Simulation summary

RPBE run on MnS (R-3m), +1.6% biaxial strain in the (0001) plane finished: largest spin moment on one atom = 4.054 μB; vs experimental value: unstrained MnS (α, Fm-3m): ordered moment = 5 μB (for Mn, 4.2 K)
PBE+U run on K3MgMn2F9 (P4/mmm, no. 123) finished: volume = 14.8 Å³/atom
PBE+D3(BJ) run on ZnTe (F-43m) finished: volume = 28.2 Å³/atom; vs experimental value: volume = 28.08 Å³/atom (diffraction)
SevenNet-l3i5 (machine-learned potential) run on rhombohedral BiFeO3 (R3c) (remark: without LO-TO splitting) finished: top optical phonon = 597 cm-1; vs experimental value: highest zone-centre phonon = 525 cm⁻¹ (rhombohedral R3c, bulk sample, E mode, Raman spectroscopy)
LDA run on Nb2CS2, sheet, +1% uniaxial strain along a shortest lattice vector finished: mean distance to the nearest neighbour = 2.309 Å, height between the outermost atoms = 5.603 Å, shortest distance from S to its first shell of neighbours = 2.473 Å, longest distance from S to its first shell of neighbours = 2.477 Å, transverse strain in the plane = -0.231 %
r²SCAN run on MoNbS2Se2 (P3m1, no. 156) finished: density of states within about 0.2 eV of the Fermi level = 0.452 states/eV per atom
GGA-PBEsol run on AuAg9InSn (Pm, no. 6) finished: lattice constant a = 5.870 Å, lattice constant b = 4.083 Å, lattice constant c = 9.225 Å, density = 11.07 g/cm³, mean distance to the nearest neighbour = 2.882 Å, β of the conventional cell = 108.2 °
revTPSS run on ordered ZrGe0.5Si0.5O4 (Imm2, no. 44) finished: energy of formation = -2.67 eV/atom